Simulation summary

SrYAlTiO6 [P42/n, tetragonal] by HSE06 -> calculated smallest valence-to-conduction band separation at the same k-point 4.73 eV, calculated SOC-corrected band gap 4.73 eV
Ti4O3N2 [Immm, orthorhombic], compare: mixture by BEEF-vdW against the same mixture relaxed again -> BEEF-vdW energy relative to the mixture of competing phases 3 meV/atom
CaNiScO4 [P21/c, monoclinic] by r²SCAN+U -> average volume per atom 11.3 Å³ per atom
W3MnRh4 [Pmm2, orthorhombic], double counting: fixed, bands: r2scan, kelvin: 600 by r²SCAN+DMFT at 600 K with a fixed double counting, paramagnetic -> band gap of the paramagnetic state from DMFT 0.0 eV, long-lived local magnetic moment (DMFT) 2.64 μB, instantaneous on-site magnetic moment m_inst (DMFT) 3.14 μB
ZnWN2 [P63/mmc, hexagonal] by r2SCAN -> heat of formation -0.41 eV per atom
Al3NbO6 [P1] by r2SCAN -> average volume per atom 10.0 Å³ per atom
Ca2OClF [I-4m2, tetragonal] by r2SCAN -> average volume per atom 18.6 Å³ per atom
Mg5Ni3O8 [I4/mmm, tetragonal] by r²SCAN, quasi-harmonic to first order -> r²SCAN orientation-averaged coefficient of linear thermal expansion at 300 K 10.2 10⁻⁶/K, mean α_L (r²SCAN, 300–1000 K) 12.2 10⁻⁶/K, r2SCAN-calculated mean Grüneisen constant at 300 K 1.59, (∂P/∂T)_V at 300 K (r2SCAN) 5.47 MPa/K
PrZrCl7 [P21/c] by PET-OMat, harmonic, on a structure that the potential relaxed and DFT didn't -> lowest zone-center optical phonon frequency (MLIP, imaginary shown as negative) 15 cm⁻¹, MLIP highest zone-center phonon frequency without the non-analytical correction 345 cm⁻¹, MLIP-predicted frequency of the softest cell-doubling mode (negative for an unstable mode) 10 cm⁻¹, imaginary soft-mode frequency from an ML potential (most negative value, 0 if none) 0 cm⁻¹, upper limit of the phonon spectrum predicted by an ML potential 345 cm⁻¹, ⟨ω_ph⟩ (ML potential) 155 cm⁻¹
Cs3MgInSn3 [P21/m, monoclinic] by HSE06 -> calculated band gap 1.32 eV
Tl2CdSe2(121) surface [Ibam, orthorhombic] by r²SCAN+rVV10 -> surface energy σ 0.37 J/m²
Zr2(CN2)N2(21-1) surface [P21/c, monoclinic] by r2SCAN -> surface energy σ 0.95 J/m²
B2 NiAl [Pm-3m] by PBEsol -> heat of formation -0.67 eV per atom [expt.: formation enthalpy = -117 kJ/mol, or -0.606 eV/atom]
SrF2 [Pnma, orthorhombic] by r2SCAN -> total magnetic moment per atom 0.00 μ_B/atom
LaFeSnO5 [Pc] by r²SCAN+U+rVV10 -> ρ 6.25 g/cm³, formation energy with respect to competing phases 44 meV/atom
Fe2Pd3CuAl6 [P4/mmm, tetragonal] by r2SCAN -> compression modulus 151 GPa
YCrMoN4 [Cmcm, orthorhombic] by r2SCAN -> ρ 5.20 g/cm³, formation energy with respect to competing phases 247 meV/atom, atomisation energy per atom 5.42 eV per atom, electronic density of states at the Fermi level N(E_F) 0.23 per eV per atom
Mg3O2 [P-3m1] by r2SCAN -> ρ 3.00 g/cm³, formation energy with respect to competing phases 172 meV/atom, atomisation energy per atom 4.37 eV per atom, electronic density of states at the Fermi level N(E_F) 0.08 per eV per atom
Zr3Ti3MnSb2 [P-62m, hexagonal] by r2SCAN -> average volume per atom 19.9 Å³ per atom
Ta2Ir5Si [P-62m, hexagonal] by PBEsol -> ρ 19.01 g/cm³, electronic density of states at the Fermi level N(E_F) 0.39 per eV per atom
ZnCO3·5H2O [P-1, triclinic] by the RPA on the volume (on r²SCAN's orbitals) -> RPA atomic volume 7.92 Å³ per atom
CaSO4 [P-3] by r2SCAN -> ρ 2.24 g/cm³, formation energy with respect to competing phases 120 meV/atom, atomisation energy per atom 5.01 eV per atom [expt.: CaSO4 (Cmcm): density = 2.96 g/cm³ (anhydrous), cohesive energy = 2887.8 kJ/mol (298 K, standard enthalpy of atomisation)]
BaV6O16 [P-1, triclinic] by r²SCAN+U -> ρ 3.26 g/cm³, formation energy with respect to competing phases 31 meV/atom
CsAu [P63/mmc] by r2SCAN -> calculated band gap 3.05 eV [expt.: CsAu (Pm-3m): optical gap = 2.6 eV (optical absorption)]